Computed values

| Formula | Symmetry | Theory | Volume per atom [Å3/atom] | measured |
|---|---|---|---|---|
| Na$_{2}$ZnGe$_{2}$Se$_{6}$ | I4/mcm | PBE+D3 | 24.9 | volume = 25.62 Å³/atom (293 K, diffraction) |
| CuSCN | Pbca | GGA-PBEsol | 15.7 | volume = 16.53 Å³/atom (diffraction) |
| Sr2CuO2Br2 | I4/mmm | HSE06+D3 | 18.6 | volume = 19.50 Å³/atom (diffraction) |
| YInO$_{3}$ | P6$_{3}$cm | r2SCAN+D4 | 13.9 | volume = 13.86 Å³/atom (diffraction) |
| tetragonal LaC$_{2}$ | I4/mmm | optB86b-vdW | 16.8 | volume = 16.95 Å³/atom (diffraction) |
| CdI2-type MgI$_{2}$ | - | r²SCAN | 36.3 | volume = 34.18 Å³/atom (150 K, diffraction) |
| rutile-type IrO$_{2}$ | - | RPBE | 11.1 | volume = 10.68 Å³/atom (diffraction) |
| Bi$_{3}$O$_{4}$Cl | C2/c | LDA | 16.6 | volume = 18.66 Å³/atom (293 K, diffraction) |
| A15 Nb$_{3}$Sn | Pm-3n | PET-OMat (a learned potential that was trained on PBE), at its own relaxed structure and not DFT's | 18.9 | volume = 18.42 Å³/atom (diffraction) |
| B2 TiFe | - | HSE06 | 14.5 | volume = 13.18 Å³/atom (diffraction) |
| L12 PdAu$_{3}$ | - | LAK | 18.4 | - |
| tetragonal TlInSe$_{2}$ | - | LAK | 31.2 | volume = 27.77 Å³/atom (diffraction) |
| LaAl | Cmcm | GGA-PBE | 26.5 | - |
| MnV2O4 | Fd-3m | MS2 | 10.9 | volume = 11.04 Å³/atom (diffraction) |
| Cu3PS4 | Pmn21 | rev-vdW-DF2 | 17.4 | volume = 17.52 Å³/atom (diffraction) |
| cuprostibite (Cu$_{2}$Sb) | - | BEEF-vdW | 17.2 | volume = 16.28 Å³/atom (diffraction) |
| CsErZnSe$_{3}$ | Cmcm | vdW-DF-cx | 28.8 | volume = 29.45 Å³/atom (153 K, diffraction) |
| KCN | Pmmn | GGA-PBEsol | 22.2 | - |
| zinc-blende InAs | F-43m | GGA-PBEsol | 28.2 | volume = 27.79 Å³/atom (diffraction) |
| Mg2Cu | Fddd | AM05 | 17.7 | volume = 18.22 Å³/atom (diffraction) |
| Sr3Cu2Sc2O5S2 | I4/mmm | optB86b-vdW | 15.2 | volume = 15.42 Å³/atom (diffraction) |
| B6P | R-3m | HSEsol | 8.6 | - |
| Heusler Ru$_{2}$MnSi | - | r²SCAN | 12.7 | - |
| CeRhIn$_{5}$ | P4/mmm | RPBE | 24.9 | - |